| formula | space group | system | measured | method | remark | result |
|---|---|---|---|---|---|---|
| Sn2S3Se | P21/m | -2.25% biaxial strain in the (001) plane | - | PBE+D3(BJ) | - | maximum first-shell bond length around selenium 2.683 angstrom; strain perpendicular to the (001) plane 1.978 % |
| CoNiSi4 | C2/m | (001) plane strained biaxially by +3% | - | DFT-r2SCAN | doubtful: the average over energy may be far from the value at the Fermi level itself, and can even change the other way | D(E) averaged from about 0.4 eV below to about 0.4 eV above EF 0.186 states/eV per atom |
| 1T-PtS2 | P-3m1 | - | PtS2 (P-3m1): highest zone-centre phonon = 343 cm⁻¹ (film, Raman) | DFT (LDA) | doubtful: it relaxed to a cell whose proportions differ from the given one's by over 8%; without LO-TO splitting | highest Γ-point phonon frequency 349 1/cm |
| SnBiSbS4 | R3m | - | - | rSCAN | - | me* 0.26 m0 |
| InNaO | P4/mmm | (001) plane strained biaxially by +1.2% | - | WC | - | D(E) averaged from about 0.2 eV below to about 0.2 eV above EF 0.224 states/eV per atom; average vF 5.418 10⁵ m/s |
| Bi4Ti3O12 | C2/m | (001) plane strained biaxially by +0.8% | - | DFT-PBE | - | maximum first-shell bond length around oxygen 2.898 angstrom; strain perpendicular to the (001) plane -0.569 % |
| Sn2GeSi | Pmm2 | biaxially strained by +1.5% in the (001) plane, cell otherwise fixed | - | DFT-PBEsol | - | average nearest-neighbour interatomic distance 2.578 angstrom; shortest Si–neighbor distance in the first coordination shell 2.513 angstrom; maximum first-shell bond length around silicon 2.624 angstrom |
| In2GaPAs2 | P3m1 | - | - | HSEsol | - | calculated energy band gap 0.16 eV |